Crystal & Space group & Case & Method & Calculated direct gap E$_g$,dir [eV] & lab value \\
\hline
4H-SnS$_2$ & P6$_3$mc, hexagonal & - & HSE06@PBE & 2.208 & SnS2 (P-3m1): smallest direct gap = 2.88 eV (optical measurement) \\
MgCdHg2Te4 & Pmm2 & -0.75% uniaxial strain along [001] & DFT (PBE) & 0.197 & - \\
YNaAsBr & R3m, rhombohedral & (0001) biaxial strain, ε = +2% & GW (G0W0@PBEsol) & 3.152 & - \\
InPb2BiO6 & Fm-3m & - & mBJ & 0.881 & - \\
SnSiC$_2$ & P3m1, trigonal & - & HSE06@PBE & 2.993 & - \\
PtSn2S6 & - & sheet & WC & 1.830 & - \\
WTe$_2$ & - & two-dimensional crystal & HSE06@PBE & 1.768 & - \\
Ge$_5$SiN$_8$ & Pm, monoclinic & (100) biaxial strain, ε = -2% & HSEsol & 4.111 & - \\